Compound  Symmetry  Case  Functional  Remark  Mean atomic volume [Å³/atom]  expt.
wurtzite-derived Zn2PN3  -  -  PET-OMAD-S (machine-learned potential)  -  10.4  -
KMg2Cd2As3  R-3m  -  SevenNet-l3i5 (machine-learned potential)  -  26.6  -
AlBP2  P3m1  -  DFT (PBEsol)  -  15.8  -
Zr3O  R-3c  -  r2SCAN meta-GGA  -  18.0  volume 17.83 Å³/atom (diffraction)
Zn2SbTe  Amm2  -  MACE-MPA-0 (machine-learned potential)  -  23.9  -
beta-arsenic tritelluride  R-3m  -  HSE06+D3(BJ)  -  26.0  As2Te3 (C2/m): volume 28.45 Å³/atom (diffraction)
In2GaP2Sb  P1  -  PET-OMAD-S (machine-learned potential)  -  26.1  -
Au3Cu  Pm-3m  +2% biaxial strain in the (110) plane  DFT (PBEsol)  -  16.0  unstrained Au3Cu (Pm-3m): volume 15.76 Å³/atom (diffraction)
CdZnSc4O8  F-43m  -  DFT-LDA  -  12.0  -
Y2AlSi2  Immm  -  PET-OMat-S (machine-learned potential)  -  20.4  volume 20.17 Å³/atom (diffraction)
Zn2TeS  P1  -  HSE06+D3(BJ)  -  23.4  -
AgCu2PS4  Pmn2_1  -  BEEF-vdW  -  19.4  -
C40 tantalum disilicide  -  -  PET-OMAD-S (machine-learned potential)  -  14.3  volume 14.47 Å³/atom (diffraction)
W2GeP  P4mm  -  DFT-LDA  -  14.2  -
Ca3MgF8  Immm  -  r2SCAN meta-GGA  -  14.5  -
2H delafossite cuprous aluminate  -  (11-20) plane strained biaxially by -2.4%  DFT (PBEsol)  -  9.6  unstrained CuAlO2 (P63/mmc): volume 9.99 Å³/atom (diffraction)
Ag4AuSn  C2  uniaxial strain ε = -1.2% along [001]  BEEF-vdW  -  19.5  -
LaCo  Cmcm  -  HSE06 hybrid DFT  -  25.3  -
Ta6Cd3Ag  Amm2  -  r²SCAN+SOC  -  18.6  -
BaRh2O6  P-31m  -  r2SCAN meta-GGA  -  14.7  -
BaMgAu2Sn  I-4m2  -  DFT (PBEsol)  -  24.9  -
β-WB  Cmcm  +2.4% uniaxial strain along [010]  DFT (PBEsol)  -  10.3  unstrained WB (I41/amd): volume 10.27 Å³/atom (diffraction)
Sr2CuInO3S  P4/nmm  -  HSE06 hybrid DFT  -  16.3  -
VPtGa  F-43m  -  SCAN  -  16.3  -
BaPtWO6  P312  -  vdW-DF-C09  -  15.2  -
Ti5Ru4Al  P4/mmm  -  r²SCAN+SOC  -  14.7  -
HgGa2SnAs4  I-42m  -  DFT (PBEsol)  -  25.3  -
PbS2  R-3m  -  r²SCAN+D3(BJ)  doubtful: it relaxed to a cell whose proportions differ from the given one's by over 8%  24.2  -
SnN2  Pa-3  -  optB88-vdW  -  11.7  -
SrS2 (strontium disulfide)  I4/mcm  -  PET-OMat-S (machine-learned potential)  -  24.3  -
TiIrRuGe  I-4m2  -  DFT (PBEsol)  -  14.0  -
NbIrCo  P6_3/mmc  uniaxial strain ε = +3.6% along [11-20]  r2SCAN meta-GGA  -  14.0  -